Calculations on Ga<sub>4</sub>P<sub>2</sub>AsSb (Pmm2, no. 25) with HSE06@PBE yield a computed direct gap E<sub>g</sub>,dir of 1.144 eV. Calculations on TiSiC<sub>2</sub> (P3m1, no. 156) with hybrid DFT (HSE06) yield a computed direct gap E<sub>g</sub>,dir of 1.745 eV. Calculations on MgAl2SiO6 (R-3) with DFT (PBEsol) yield a computed direct gap E<sub>g</sub>,dir of 5.769 eV. With hybrid DFT (HSE06), we obtain for Li2Tl2STe3 (C2) a computed direct gap E<sub>g</sub>,dir of 1.287 eV and a directional harmonic mean hole mass ⟨1/m<sub>h</sub>*⟩⁻¹ of 0.316 m_0. With PBE0, we obtain for Al<sub>5</sub>P<sub>2</sub>As<sub>2</sub>Sb (R3m, no. 160) (at 6 GPa) a computed direct gap E<sub>g</sub>,dir of 2.381 eV. With DFT (r2SCAN), we obtain for zinc metavanadate (Amm2, no. 38) (+1% (001) biaxial strain) a computed direct gap E<sub>g</sub>,dir of 2.030 eV. Experimentally, unstrained ZnV2O6 (C2/m) has a smallest direct gap of 2.6 eV (powder, diffuse reflectance). With N12, we obtain for PbCdSnS<sub>3</sub> (P3m1, no. 156) a computed direct gap E<sub>g</sub>,dir of 0.662 eV. With PBEsol+D3(BJ), we obtain for Li<sub>10</sub>N<sub>3</sub>Br (P-6m2, no. 187) (ε<sub>biax</sub> = +2% in the (0001) plane, all other strains zero) a computed direct gap E<sub>g</sub>,dir of 1.756 eV.